Q: What does DFT (PBEsol) give for Ga<sub>2</sub>V<sub>3</sub>TaC<sub>2</sub> in P3m1 (remark: without LO-TO splitting)?
A: The highest Γ-point phonon frequency is 710 cm^-1.

Q: What does SCAN give for LiRu<sub>3</sub>Si<sub>2</sub> in P4/mmm (on the lattice of Ru3ZnSi2)?
A: The DOS near E<sub>F</sub> (about ±0.2 eV) is 0.675 states/eV per atom.

Task: estimate the hybrid DFT (HSE06) result for PdTaS<sub>2</sub> in R-3m (on the lattice of VPdS2).
Answer: calculated bandgap 0.0 eV

Q: What does hybrid DFT (HSE06) give for As2BrCa4I in R-3m?
A: The calculated direct band gap is 2.432 eV.

Q: What does DFT (r2SCAN) give for A15 BiNb<sub>3</sub>?
A: The DOS near E<sub>F</sub> (about ±0.2 eV) is 0.368 states/eV per atom, the G<sub>H</sub> is 71.51 GPa, the Young's modulus (Voigt–Reuss–Hill average) is 188.0 GPa, the c<sub>11</sub> is 305.4 GPa, the c<sub>12</sub> is 100.4 GPa and the c<sub>44</sub> is 56.02 GPa.

Task: estimate the DFT (r2SCAN) result for SnZn<sub>3</sub>Se<sub>4</sub> in I-42m.
Answer: atomic volume 26 Å³ per atom

Task: estimate the SevenNet-l3i5 (machine-learned potential) result for Bi<sub>2</sub>TiSc<sub>3</sub>P<sub>2</sub> in P3m1.
Answer: atomic volume 22 Å³ per atom

In experiments on Cd0.25Zn0.75O (alloy, P63mc), the band gap is 2.46 eV (film, near-band-edge luminescence).
Q: What does DFT (r2SCAN) give for ordered Cd<sub>0.25</sub>Zn<sub>0.75</sub>O in P-43m (on the lattice of MgZn3O4)?
A: The calculated bandgap is 0.8 eV.